First-principles data

| Formula | Symmetry | Method | Calculated energy gap [eV] | measured |
|---|---|---|---|---|
| tetragonal magnesium zinc telluride (MgZn3Te4) | I-42m | G0W0 with spin-orbit coupling | 2.57 | MgZn3Te4 (alloy, F-43m): band gap 2.4 eV (UV-vis-NIR transmittance) |
| Ba3InSe4Cl | I4/mcm | HSE06 | 3.34 | - |
| Zn2Sn2Sb3P | C2 | r2SCAN | 0.24 | - |
| orthorhombic strontium nickel arsenide (SrNiAs2) | Cmcm | r²SCAN+rVV10 | 0.00 | - |